{"compound": "TaNbN", "space_group": "P3m1", "system": "under uniaxial strain of -1% in the [0001] direction", "method": "PET-OMAD-S (machine-learned potential)", "volume [Å³ per atom]": 13}
{"compound": "CoNiCuIn", "space_group": "F-43m", "method": "PET-OMat-S (machine-learned potential)", "volume [Å³ per atom]": 13}
{"compound": "TiTaWVC2", "space_group": "Pm", "system": "under uniaxial strain of +2.25% in the [100] direction", "method": "MACE-MPA-0 (machine-learned potential)", "volume [Å³ per atom]": 13}
{"compound": "α-Sn", "method": "PET-OMAD-S (machine-learned potential)", "volume [Å³ per atom]": 35, "experiment": "volume = 34.19 Å³/atom (diffraction)"}
{"compound": "NaCl-type InSe", "method": "PBEsol+D3(BJ)", "volume [Å³ per atom]": 24}
{"compound": "Si2GeSn", "space_group": "P3m1", "method": "DFT (PBE)", "volume [Å³ per atom]": 25}
{"compound": "ThPt2Si2", "space_group": "I4/mmm", "system": "(100) in-plane biaxial strain of -2.4%", "method": "DFT (PBEsol)", "volume [Å³ per atom]": 17}
{"compound": "Sn2Ge2SSe3", "space_group": "Pm", "system": "under 4 GPa pressure", "method": "rev-vdW-DF2", "volume [Å³ per atom]": 23}